Simulation summary

At the rev-vdW-DF2 level, the yttrium scandium nitride YSc2N3 (space group C2/m) (remark: doubtful: it includes the strain energy of another functional's geometry) shows a formation energy from the elements of -2.02 eV atom⁻¹. According to GGA-PBEsol, intermetallic TiNbCu3 (space group I4mm) (under +1.5% shear between [110] and [001]) has a DOS near EF (about ±0.2 eV) of 0.606 states/eV per atom, a spin polarization near the Fermi level of 0.38 %, a maximum site-projected spin moment of 0.186 μB, a total energy per atom referenced to zero strain of 0.775 meV atom⁻¹ and a shear stress of 1.202 GPa. According to MACE-MPA-0 (machine-learned potential), intermetallic RhCoAl2 (space group P4/mmm) (-1.5% uniaxial strain parallel to [100]) (remark: without LO-TO splitting) has an ω_max(Γ) of 366 cm^-1. At the PET-MAD-S 1.6 (machine-learned potential) level, the tungsten hafnium carbide W2Hf3C5 (space group I-4m2) shows a frequency of the lowest Γ-point optical mode (negative values denote imaginary frequencies) of 63.34 cm^-1. At the MACE-MPA-0 (machine-learned potential) level, Mo2Ta2CN3 (space group P3m1) shows a shear modulus (VRH average) of 132.3 GPa, a Hill-averaged Young's modulus of 353.0 GPa, an elastic modulus C11 of 550.8 GPa, an elastic modulus C12 of 248.8 GPa, an elastic modulus C13 of 236.8 GPa and an elastic modulus C33 of 657.8 GPa. According to r²SCAN+D3(BJ)-ATM, trigonal Te has a frequency of the lowest Γ-point optical mode (negative values denote imaginary frequencies) of 86.79 cm^-1. At the MACE-MPA-0 (machine-learned potential) level, the magnesium indium gallium oxide Mg3InGaO6 (space group R3m) shows an elastic modulus C44 of 51.22 GPa, a Voigt-Reuss-Hill Poisson ratio ν_VRH of 0.328, a speed of sound (longitudinal, polycrystalline) of 6.712 km s⁻¹, a S-wave velocity of the polycrystalline material of 3.397 km s⁻¹ and a θD from elastic constants of 492.5 K. According to GGA-PBEsol, BiSbS3 (space group C2) (+3% biaxial strain in the (001) plane) has a volume per atom of 25.7 Å^3/atom. According to GGA-PBE, ordered Si0.5Ge0.5 (space group P-3m1) (remark: without LO-TO splitting) has an ω_max(Γ) of 469 cm^-1. Experimentally, Si0.5Ge0.5 (diamond-type random alloy, Fd-3m) has a highest zone-centre phonon of 490 cm⁻¹ (film, 300 K, Raman scattering). According to revPBE, cubic PbZrO3 (space group Pm-3m) has a volume per atom of 14.8 Å^3/atom. As measured, PbZrO3 (Pbam) has a volume of 14.27 Å³/atom (100 K, diffraction). According to GGA-PBEsol, the barium zirconium titanium oxide Ba3ZrTi2O9 (space group P4mm) (at a pressure of 5 GPa) has an electron effective mass m* of 0.62 m_e. According to GGA-PBE, the magnesium iron boride Mg3FeB8 (space group Cmmm) (biaxial ε∥ = +1.5%, (001) plane) has a DOS near EF (about ±0.4 eV) of 0.322 states/eV per atom, a spin polarization near the Fermi level of -6.26 %, a maximum site-projected spin moment of 1.866 μB, a total energy per atom referenced to zero strain of 4.310 meV atom⁻¹ and a ⟨σ∥⟩ (tension positive) of 4.944 GPa. At the r²SCAN level, the molybdenum palladium silicide MoPdSi (space group F-43m) shows a magnetization M of 0.67 μB per atom. At the PET-OMat-S (machine-learned potential) level, Rb2AgSbCl6 (space group Fm-3m) shows a volume per atom of 31.1 Å^3/atom. According to LDA, HfZr4CN4 (space group R-3m) (biaxial ε∥ = +1%, (11-20) plane) has a volume per atom of 11.9 Å^3/atom. According to GGA-PBEsol, the lithium tungsten oxide Li2W2O7 (space group P-1) (biaxial ε∥ = +1%, (001) plane) has a total energy per atom referenced to zero strain of 0.598 meV atom⁻¹ and a ⟨σ∥⟩ (tension positive) of 1.196 GPa.